W$_{2}$ZnCdO$_{8}$ (P2), +3% (010) biaxial strain by PBEsol → longest distance from Zn to its first shell of neighbours 2.235 Å, strain normal to the (010) plane -3.343 %
Mn3Ga (Pm-3n), +0.5% uniaxial strain along [111] by r2SCAN (remark: doubtful) → energy relative to the unstrained cell 0.134 meV/atom, uniaxial stress, positive in tension 0.691 GPa
Zn6Bi3BrCl2 (P31m) by PBE+D3(BJ) → density of states within about 0.4 eV of the Fermi level 0.199 states/eV per atom
defect chalcopyrite mercury gallium selenide, uniaxially strained by +1.5% along [001] by MS2 → hole mass (harmonic mean over directions) 0.272 m_e
InGa3Se3S (P3m1), at 1 GPa by LDA+SOC → theoretical band gap 0.45 eV
anatase TiO2 (I41/amd), -0.75% biaxial strain in the (001) plane by GFN1-xTB (tight binding) → volume 10.1 Å³/atom; vs expt.: unstrained TiO2 (I41/amd): volume 11.17 Å³/atom (diffraction)
VSrO$_{3}$ (Pm$\bar{3}$m), lattice parameters set to SrMoO$_{3}$ values by revTPSS → density of states within about 0.2 eV of the Fermi level 0.354 states/eV per atom, spin polarisation near the Fermi level 87.34 %, largest spin moment on one atom 0.981 μB
GaInS$_{2}$ (P$\bar{6}$m2) by r2SCAN (remark: doubtful: it includes the strain energy of another functional's geometry) → formation energy -0.71 eV/atom
BaCaZr2O6 (Imm2), -0.75% uniaxial strain along [100] by PBE → lattice constant a 5.873 Å, lattice constant b 8.249 Å, lattice constant c 5.877 Å, density 5.317 g/cm³, mean distance to the nearest neighbour 2.190 Å, shortest distance from O to its first shell of neighbours 2.093 Å
SbTaCl$_{8}$ (Cmmm), under 1.5 GPa by PBE+D3(BJ) → longest distance from Ta to its first shell of neighbours 2.381 Å, change in volume -7.528 %
In5P3Sb2 (I-4m2) by optB88-vdW (remark: doubtful: it includes the strain energy of another functional's geometry) → formation energy -0.12 eV/atom
GaYN$_{2}$ (R$\bar{3}$m) by PET-OMAD-S+D3(BJ) (machine-learned potential) (remark: doubtful: the cell is unstable against strain in DFT) → bulk modulus 181 GPa